When ZnCdSSe (Pmc2₁, No. 26) is calculated with GW (G0W0 from r²SCAN), the calculated E_g is 2.41 eV. When Cd0.5Zn0.5S0.5Se0.5 (wurtzite, P63mc) is measured, the band gap is 2.45 eV (film, 300 K, optical transmission).

We ran PET-OMat-S (machine-learned potential) on Mo₂NiSi₂ (P4/mbm, No. 127) and found that its elastic stiffness coefficient c44 is 121.8 GPa, its isotropic Poisson ratio (VRH) is 0.305, its longitudinal wave speed c_L in a polycrystal is 6.717 km s⁻¹, its transverse elastic wave velocity in the polycrystal is 3.556 km s⁻¹ and its Debye temperature from elastic constants is 497.7 K.

When SnBiO₂Br (I4mm, No. 107) is calculated with HSE06 (remark: doubtful: it includes the strain energy of another functional's geometry), the formation energy from the elements is -1.20 eV atom⁻¹.

We ran r²SCAN+rVV10 on Ge₂TeSe₄S₂ (C2, No. 5) and found that its density of states within about 0.2 eV of the Fermi energy is 0.079 states/eV per atom.

When YSbS3 (P21/m) is calculated with PBEsol, the average volume per atom is 22.3 Å³/atom.

We ran r2SCAN on SrTlAlTeSe3 (Aem2) and found that its average volume per atom is 31.5 Å³/atom.

We ran r2SCAN on Rb₂FeBr₄ (I4/mmm, No. 139) (remark: not the ground state; without LO-TO splitting) and found that its highest Γ-point phonon frequency is 165 cm^-1.

We ran PBEsol on Ta₃MoZn₂C₂ (P3m1, No. 156) and found that its density of states within about 0.2 eV of the Fermi energy is 0.308 states/eV per atom, its modulus of rigidity (Hill average) is 118.0 GPa, its Hill Young's modulus E_H is 294.8 GPa, its elastic stiffness coefficient c11 is 373.3 GPa, its elastic stiffness coefficient c12 is 123.3 GPa and its elastic stiffness coefficient c13 is 123.1 GPa.